According to revPBE, the (100) surface of B31 nickel monosilicide (10.4 Å film) has a work function of 4.75 eV. When NiSi (Pnma) is measured, the work function is 4.82 eV.
At the PBEsol level, a Ge-for-Si substitution (GeSi) (next to 2 Ni and 4 Pt) in Pt₃NiSi₄ (No. 6) (1 in 16) shows a density of states within about 0.4 eV of the Fermi level of 0.284 states/eV per atom.
According to BLYP, the (100) surface of IrO2 (P42/mnm) (6.8 Å film) has a density of states within about 0.2 eV of the Fermi level of 0.828 states/eV per atom.
At the PET-MAD-S 1.6 (machine-learned potential) level, the (112̄0) surface of Al₂PAs (No. 156) (7.9 Å film) shows a surface energy of 0.81 J/m2.
At the RPBE level, neutral Li on the Al site (LiAl) in LiYAlSi₂ (No. 44) (35-atom cell) shows a density of states within about 0.4 eV of the Fermi level of 0.439 states/eV per atom.
At the PBE+D3(BJ) level, a sheet of WSTe (P63mc) (2 layers) (remark: doubtful) shows an electron affinity of 3.01 eV.
According to PBEsol, neutral Se on the Hg site (SeHg) in HgZnSeTe (No. 160) (28-atom cell) has a mean outward shift of the defect site's first shell of neighbours of -0.094 Å and a largest shift of a host atom of 0.977 Å.
At the r²SCAN+D3(BJ) level, a sheet of 2H-WSSe (P63mc) (1 layer) shows a calculated smallest direct gap of 1.846 eV. In the lab, WSSe (alloy, P63/mmc) shows an optical gap of 1.77 eV (1 layer, micro-photoluminescence peak).
According to PBEsol, the (100) surface of MoWSi4 (Cmmm) (9.0 Å film) has a mean distance to the nearest neighbour of 2.529 Å, a distance between the film's outermost nuclei of 6.824 Å and a shortest distance between two atoms of 2.501 Å.
According to TPSS, Sn₄Ge₂Se₃Te₃ (No. 156) has a calculated widest gap near the Fermi level of 0.351 eV and a calculated gap between filled and empty levels of 0.351 eV.
According to PBE, a C-for-N substitution (CN) (site 3 of 3) in Ga₅AlN₆ (No. 157) (16.7% C) has a lattice constant a of 5.571 Å, a lattice constant c of 5.278 Å, a mean distance from the doped site to its 4 nearest neighbours of 1.978 Å and a change in volume per atom of 2.174 %.
At the PBE level, Cu₃In₂AlO₆ (No. 12) shows a bulk modulus of 134 GPa.
At the PBE level, the (111) surface of Ir (iridium) (6.7 Å film) shows a work function of 5.35 eV. When it is measured, the work function is 5.76 eV (fcc, single crystal, (111) face, field emission retarding potential).
At the PBEsol level, a Sb-for-Ge substitution (SbGe) (site 2 of 2) in Ge₃Si₇ (No. 8) (1 in 9) (remark: doubtful: it includes the strain energy of another functional's geometry) shows a substitution energy of 0.94 eV.
At the r2SCAN level, a sheet of WMoO₆ (No. 26) (2 layers) (remark: doubtful) shows an ionization energy of 7.98 eV.
According to PBEsol, a neutral S-on-P antisite in YPbPS (P4/mmm) (32-atom cell) has a density of states within about 0.4 eV of the Fermi level of 0.125 states/eV per atom.